First-principles data

According to r2SCAN, a (110) slab of PtPd4 (I4/m) (8.7-Å-thick slab) has a DOS near EF (about ±0.2 eV) of 1.732 states/eV per atom.

At the PBEsol level, a neutral gallium interstitial in GaAl2P2Sb (Cm) (54 atoms per supercell, pure elements as reference) (remark: doubtful) shows a formation energy of 2.27 eV.

At the r2SCAN+D3(BJ)-ATM level, Sn3Ge2S5Se5 (Cm) (remark: doubtful: it includes the strain energy of another functional's geometry) shows a formation enthalpy of -0.38 eV/atom.

According to TASK, SrYAgSe3 (P21/m) has a theoretical E_gap of 1.83 eV.

As measured, NiFe (alloy, Fm-3m) has an ordered moment of 2.6 μB (for Fe, neutron diffuse scattering). According to AM05, NiFe (R3m) has a DOS near EF (about ±0.4 eV) of 1.154 states/eV per atom, a spin polarisation near the Fermi level of -41.57 % and a maximum site-projected spin moment of 2.501 μB.

At the PBEsol+U level, gadolinium on the calcium site in ilmenite-type CaSnO3 (25% Gd doping) (remark: doubtful) shows a total magnetization of the cell of 7.077 μB and a maximum site-projected spin moment of 6.855 μB.

At the SOGGA level, strontium on the barium site in BaPtCu (P-6m2) (substitution level 1/8) shows a ΔE_sub of -0.02 eV.

At the HSE06 level, copper on the germanium site (site 2 of 3) in La2Pd3ZnGe4 (C222) (substitution level 1/12) shows a DOS near EF (about ±0.4 eV) of 0.332 states/eV per atom.

According to HSE06, Hf2CSb (P6_3/mmc) has a DOS near EF (about ±0.4 eV) of 0.367 states/eV per atom.

At the r2SCAN+D3(BJ) level, a (001) slab of RhAsS (P2_13) (8.6-Å-thick slab) shows a VBM depth below vacuum of 5.12 eV.

According to r2SCAN, a film with its surfaces parallel to the (11-20) planes of Gd2O3 (thickness of about 7 Å, with substitution of the outermost Gd by La) has a theoretical E_gap of 2.93 eV.

At the HSE06 level, Ta3Nb2Au (Cmmm) shows a cell volume per atom of 17.7 Å³/atom.

At the PBEsol level, molybdenum on the niobium site (site 1 of 2) in Hf2Nb3C5 (C2/m) (substitution level 1/9) shows a DOS near EF (about ±0.4 eV) of 0.288 states/eV per atom.

According to HSE06, Zr2Pd4ZnAl (P-3m1) has a DOS near EF (about ±0.4 eV) of 0.480 states/eV per atom.

According to HISS, a neutral H vacancy (9-fold site) in GdH3 (P-3c1) (24-atom cell) has a DOS near EF (about ±0.4 eV) of 0.024 states/eV per atom, a total magnetization of the cell of 43 μB and a maximum site-projected spin moment of 6.952 μB.

According to PBEsol, a (11-20) slab of PdZnF6 (R-3) (5.0-Å-thick slab) has a surface energy γ of 0.72 J/m².

According to r2SCAN+SOC, a (110) slab of MgTi2Nb (P4/mmm) (7.0-Å-thick slab) has an electron work function of 4.24 eV.

At the PBEsol level, antimony on the bismuth site in Au7Bi (Fm-3m) (substitution level 1/4) shows a ΔE_sub of -0.26 eV.

According to SCAN+rVV10, tantalum on the zirconium site (12-fold site) in Zr3TiRh4 (P4/mmm) (substitution level 1/12) (remark: doubtful: it includes the strain energy of another functional's geometry) has a ΔE_sub of 0.73 eV.

According to r2SCAN, Pb substituting for Al in Sc4InAlN6 (P2/m) (1 in 4) has a ΔE_sub of 5.64 eV.

At the r2SCAN level, a (101) slab of Zr2Ta2Rh (I4/mmm) (6.5-Å-thick slab) shows a DOS near EF (about ±0.2 eV) of 0.890 states/eV per atom.

At the r2SCAN level, a (001) slab of BaCuGa2 (Cmcm) (10.6-Å-thick slab) shows an electron work function of 2.92 eV.

According to PBEsol, a neutral copper interstitial defect in Ba2SrReO6 (C2/m) (30 atoms per supercell, pure elements as reference) (remark: doubtful) has a formation energy of 3.12 eV.

According to LDA, a neutral H interstitial in pyrite-type PtP2 (Pa-3) (24-atom cell, P-rich) (remark: doubtful: it includes the strain energy of another functional's geometry) has a formation energy of 1.62 eV.

At the r2SCAN level, Ca2Ni4InSi3 (P-4m2) shows a cell parameter a of 4.067 Å and a c-axis length of 9.714 Å.

According to r2SCAN, the (010) surface of BaCaSi (Pnma) (7.5 Å film) has an average nearest-neighbour interatomic distance of 3.036 Å, a height difference between the highest and lowest nuclei in the film of 6.165 Å and a minimum interatomic distance of 2.878 Å.

According to r2SCAN, In substituting for Ge (site 4 of 4) in Sn5Ge7 (P-4m2) (1 in 14) has a ΔE_sub of 0.27 eV.

According to r2SCAN, TaTi7N4 (Immm) (closely spaced dopants) has a DOS near EF (about ±0.4 eV) of 0.459 states/eV per atom.

At the OFR2 level, CaB2NbO6 (R-3) shows a DOS near EF (about ±0.4 eV) of 0.691 states/eV per atom.

At the LDA level, an atomically thin sheet of WMoS3Te (Cm) (1 ML) (remark: doubtful: it includes the strain energy of another functional's geometry) shows a formation enthalpy of -0.79 eV/atom.

According to PBEsol, neutral indium on the copper site (site 1 of 5) in Cu14InGa (P4/mmm) (32-atom supercell) has a DOS near EF (about ±0.4 eV) of 0.297 states/eV per atom.

According to r2SCAN, rhenium on the manganese site in MnGaGe (P4/nmm) (substitution level 1/8) has a cell parameter a of 3.961 Å, a c-axis length of 5.910 Å, an average nearest-neighbor distance at the 12-coordinate dopant site of 2.705 Å and a ΔV_atom/V_atom of -3.455 %.